Calculated properties

In experiments on Bi7O5F11 (C2), a = 13.524, b = 5.529, c = 9.189 Å (293 K, powder X-ray diffraction, on the paper's own axes). Bi₇O₅F₁₁ (C2) was studied in MS2, where its lattice constant a equals 13.465 Å, its unit cell dimension b equals 5.548 Å, its lattice constant c equals 9.170 Å and its unit-cell angle β equals 95.72 degrees.

Within MS2, α-dibismuth trimolybdenum dodecaoxide is found to have a lattice constant a of 7.702 Å, a unit cell dimension b of 11.418 Å, a lattice constant c of 11.881 Å and a unit-cell angle β of 114.35 degrees.

In the lab, CdGeAs2 (I-42d) shows a = 5.943, c = 11.217 Å (tetragonal). chalcopyrite cadmium germanium arsenide was studied in HSEsol, where its lattice constant a equals 5.914 Å and its lattice constant c equals 11.223 Å.

Measurements on Sn2ZnK2Se6 (P4/ncc) find a = 8.151, c = 19.57 Å (293 K, diffraction). Sn₂ZnK₂Se₆ (P4/ncc) was studied in rev-vdW-DF2, where its lattice constant a equals 8.165 Å and its lattice constant c equals 19.688 Å.

When Al2Li3 (R-3m) is measured, a = 4.482, c = 14.18 Å (powder X-ray diffraction). Within rev-vdW-DF2, Al₂Li₃ (R3̄m) is found to have a lattice constant a of 4.451 Å and a lattice constant c of 14.015 Å.

Measurements on Pb2RbBr5 (I4/mcm) find a = 8.43, c = 14.5 Å (K3_4). Within revTPSS, Pb₂RbBr₅ (I4/mcm) is found to have a lattice constant a of 8.430 Å and a lattice constant c of 15.129 Å.

As measured, MgAg (Pm-3m) has a = 3.31 Å (β, cP2). Within rVV10, B2 MgAg (Pm-3m) is found to have a lattice constant a of 3.338 Å.

Within PBE, rhombohedral potassium iodate is found to have a lattice constant a of 6.297 Å and a lattice constant c of 8.329 Å.